Simulation summary

S2Sb2SnTe2 (R3m, no. 160) by rev-vdW-DF2 → cell length a 4.161 angstrom, cell parameter along the c axis 39.23 angstrom
LiNa2O4Sb (P-6m2, no. 187), biaxially strained by -1% in the ordered crystal's own (0001) plane by DFT-PBEsol → cell length a 3.566 angstrom, cell parameter along the c axis 9.315 angstrom
Ge3Ti5 (P6_3/mcm, no. 193) by DFT-PBEsol → cell length a 7.498 angstrom, cell parameter along the c axis 5.146 angstrom; vs experimental value: a = 7.552, c = 5.234 Å (Mn5Si3 type (D8_8), X-ray diffraction)
Ge3Si7 (Imm2), Ga substituting for Si (site 2 of 4), 7.14% Ga by DFT-PBE → cell length a 3.947 angstrom, unit-cell edge length b 19.72 angstrom, cell parameter along the c axis 5.567 angstrom, doped-site bond distance d_avg, averaged over the 4 nearest neighbours 2.431 angstrom, relative change in mean atomic volume 1.083 %
ordered PbS0.5Se0.5 (P4/nmm, no. 129), As incorporated on the S sublattice, x_As = 12.5% by DFT-PBEsol → cell length a 4.240 angstrom, cell parameter along the c axis 12.01 angstrom, doped-site bond distance d_avg, averaged over the 6 nearest neighbours 2.961 angstrom, relative change in mean atomic volume -0.382 %
FeGa2N2Ni5 (I4/mmm, no. 139) by DFT-PBE → cell length a 5.375 angstrom, cell parameter along the c axis 7.538 angstrom
TaRu2Al (P4/mmm), Ge substituting for Al, 25% Ge by DFT-PBE → cell length a 3.114 angstrom, cell parameter along the c axis 6.107 angstrom, doped-site bond distance d_avg, averaged over the 8 nearest neighbours 2.640 angstrom, relative change in mean atomic volume -0.070 %
MgSn2Br6 (P-31m) by DFT-PBEsol → cell length a 7.111 angstrom, cell parameter along the c axis 6.293 angstrom, mass per unit volume 4.466 g/cm^3, average nearest-neighbor distance ⟨dNN⟩ 2.753 angstrom, minimum atomic pair distance r_min 2.695 angstrom
ordered Hf0.5Ti0.5NF (Pm, no. 6) by DFT-PBEsol → cell length a 4.797 angstrom, unit-cell edge length b 3.203 angstrom, cell parameter along the c axis 4.844 angstrom
HfN3Zr2 (I4/mmm, no. 139) by DFT-r2SCAN → cell length a 3.224 angstrom, cell parameter along the c axis 13.72 angstrom
CeTe3 (Cmcm, no. 63) by rev-vdW-DF2 → cell length a 4.398 angstrom, unit-cell edge length b 25.45 angstrom, cell parameter along the c axis 4.407 angstrom, mass per unit volume 7.042 g/cm^3, average nearest-neighbor distance ⟨dNN⟩ 3.179 angstrom, mean interlayer spacing ⟨d⟩ 12.72 angstrom; vs experimental value: b = 26.02 Å (single crystal, X-ray diffraction, on the paper's own axes)
delta-MoN (P6_3mc, no. 186) by DFT-PBEsol → cell length a 5.678 angstrom, cell parameter along the c axis 5.628 angstrom; vs experimental value: a = 5.725, c = 5.608 Å (hexagonal, superstructure cell with doubled axes)
half-Heusler LiSbZn, Sn incorporated on the Sb sublattice, 1/8 substitution by DFT-r2SCAN → cell length a 6.337 angstrom, doped-site bond distance d_avg, averaged over the 8 nearest neighbours 2.706 angstrom, relative change in mean atomic volume -0.283 %
Au2Bi2InSn (R3m, no. 160), As incorporated on the Bi sublattice (site 1 of 2), x_As = 25% by DFT-PBEsol → cell length a 4.672 angstrom, cell parameter along the c axis 23.99 angstrom, doped-site bond distance d_avg, averaged over the 4 nearest neighbours 2.825 angstrom, relative change in mean atomic volume -3.791 %
Ba2Si6Sr (P-1, no. 2), Rb incorporated on the Ba sublattice, 1/8 substitution by DFT-PBEsol → cell length a 4.011 angstrom, unit-cell edge length b 5.198 angstrom, cell parameter along the c axis 10.56 angstrom, doped-site bond distance d_avg, averaged over the 18 nearest neighbours 3.669 angstrom, relative change in mean atomic volume 0.568 %
FeNi (P-6m2, no. 187) by DFT-PBEsol → cell length a 2.476 angstrom, cell parameter along the c axis 4.072 angstrom, mass per unit volume 8.796 g/cm^3, average nearest-neighbor distance ⟨dNN⟩ 2.476 angstrom, minimum atomic pair distance r_min 2.476 angstrom; vs experimental value: FeNi (tetrataenite, P4/mmm): density = 8.28 g/cm³
ordered W0.5Mo0.5Se2 (P-3m1, no. 164) by PBE+D3(BJ) → cell length a 3.280 angstrom, cell parameter along the c axis 25.51 angstrom
zircon-type BNbO4 by DFT-PBE → cell length a 6.282 angstrom, cell parameter along the c axis 5.499 angstrom, mass per unit volume 5.133 g/cm^3, average nearest-neighbor distance ⟨dNN⟩ 1.573 angstrom, minimum atomic pair distance r_min 1.475 angstrom; vs experimental value: a = 6.214, c = 5.476 Å (diffraction), density = 5.27 g/cm³ (zircon type, X-ray density)
ordered ZnS0.25Se0.25Te0.5 (P3m1, no. 156) by DFT-r2SCAN → cell length a 4.119 angstrom, cell parameter along the c axis 13.50 angstrom
Bi2O2Te (I4/mmm) by DFT (LDA) → cell length a 3.942 angstrom, cell parameter along the c axis 12.52 angstrom; vs experimental value: a = 3.98, c = 12.7 Å (tetragonal layered)
O7RuSr3V (I4mm, no. 107) by DFT-PBE → cell length a 3.929 angstrom, cell parameter along the c axis 20.21 angstrom
CHf2N3Zr2 (R-3m, no. 166) by DFT-r2SCAN → cell length a 3.241 angstrom, cell parameter along the c axis 31.73 angstrom
chalcopyrite As2SiZn by DFT-PBEsol → cell length a 5.593 angstrom, cell parameter along the c axis 10.93 angstrom, mass per unit volume 4.726 g/cm^3, average nearest-neighbor distance ⟨dNN⟩ 2.388 angstrom, minimum atomic pair distance r_min 2.371 angstrom; vs experimental value: a = 5.61, c = 10.88 Å (chalcopyrite, 298 K), density = 4.69 g/cm³ (298 K, pycnometry)
HfS6Sn2 (C2/m, no. 12), Br incorporated on the S sublattice (next to 3 Sn), 1/18 substitution by PBE+D3(BJ) → cell length a 13.37 angstrom, unit-cell edge length b 3.636 angstrom, cell parameter along the c axis 8.740 angstrom, doped-site bond distance d_avg, averaged over the 3 nearest neighbours 2.866 angstrom, relative change in mean atomic volume 2.300 %
ordered GaTe0.5S0.5 (P-6m2, no. 187), biaxially strained by +1.5% in the ordered crystal's own (0001) plane by PBE+D3(BJ) → cell length a 3.907 angstrom, cell parameter along the c axis 15.83 angstrom
Mg2O3Zn (C2/m, no. 12) by DFT-PBEsol → cell length a 9.930 angstrom, unit-cell edge length b 2.994 angstrom, cell parameter along the c axis 8.459 angstrom
S8TaW2Zr (Pmm2, no. 25) by r2SCAN+D3(BJ) → cell length a 3.286 angstrom, unit-cell edge length b 12.25 angstrom, cell parameter along the c axis 5.764 angstrom, mass per unit volume 6.414 g/cm^3, average nearest-neighbor distance ⟨dNN⟩ 2.433 angstrom, average distance from S to its 3 nearest neighbors 2.461 angstrom
hexagonal FeTe by DFT-PBE → cell length a 4.119 angstrom, cell parameter along the c axis 5.062 angstrom, mass per unit volume 8.192 g/cm^3, average nearest-neighbor distance ⟨dNN⟩ 2.612 angstrom, minimum atomic pair distance r_min 2.531 angstrom; vs experimental value: a = 3.8, c = 5.65 Å (NiAs type); FeTe (P4/nmm): density = 6.8 g/cm³
ISbSe (Pnma, no. 62), As incorporated on the Se sublattice, 1/8 substitution by PBE+D3(BJ) → cell length a 8.663 angstrom, unit-cell edge length b 4.087 angstrom, cell parameter along the c axis 10.38 angstrom, doped-site bond distance d_avg, averaged over the 3 nearest neighbours 2.738 angstrom, relative change in mean atomic volume -0.434 %
Co2NiSi3Ti3 (Amm2, no. 38) by DFT-PBEsol → cell length a 3.667 angstrom, unit-cell edge length b 10.32 angstrom, cell parameter along the c axis 6.004 angstrom, mass per unit volume 5.911 g/cm^3, average nearest-neighbor distance ⟨dNN⟩ 2.389 angstrom, minimum atomic pair distance r_min 2.302 angstrom
O3Sc2 (R-3, no. 148) by DFT-PBEsol → cell length a 5.371 angstrom, cell parameter along the c axis 14.65 angstrom, mass per unit volume 3.753 g/cm^3, average nearest-neighbor distance ⟨dNN⟩ 2.055 angstrom, average distance from Sc to its 6 nearest neighbors 2.125 angstrom; vs experimental value: O3Sc2 (cubic, Ia-3): density = 3860 kg/m³
wurtzite CdS, Cl incorporated on the S sublattice, 1/18 substitution by DFT-PBE → cell length a 4.225 angstrom, cell parameter along the c axis 6.897 angstrom, doped-site bond distance d_avg, averaged over the 4 nearest neighbours 2.834 angstrom, relative change in mean atomic volume 1.857 %